DFT (PBEsol) predicts that Cd2HgTe6Zn3 (P3m1, #156) has an average volume per atom of 31.0 Å³/atom.
DFT (r2SCAN) gives Ge2LaPtSn (I4mm, #107) an average volume per atom of 22.2 Å³/atom.
DFT (r2SCAN) predicts that Nb7Ta2 (C2/m, #12) (biaxial ε_∥ = -2%, (100) plane) has an average volume per atom of 17.8 Å³/atom.
DFT (LDA) predicts that AgBr2Cs (R-3m, #166) has an average volume per atom of 30.0 Å³/atom. Experiment gives AgBr2Cs (Cmcm) a volume of 33.86 Å³/atom (diffraction).
hybrid DFT (HSE06) gives FeB (Cmcm) (+1.2% biaxial strain in the (001) plane) (remark: doubtful: the cells may be in different spin or electronic states, so their differences needn't come from the stated change) an average volume per atom of 8.8 Å³/atom. As measured, unstrained FeB (Pnma) has a volume of 8.23 Å³/atom (300 K, diffraction).
DFT (r2SCAN) predicts that WZr3 (Pm-3n, #223) has an average volume per atom of 20.7 Å³/atom.
DFT (LDA) predicts that Ba2F6Zn (P-3m1, #164) (+0.75% axial strain in the [0001] direction) has an average volume per atom of 13.4 Å³/atom.
DFT (r2SCAN) gives MgS3Zn2 (Immm, #71) an average volume per atom of 16.7 Å³/atom.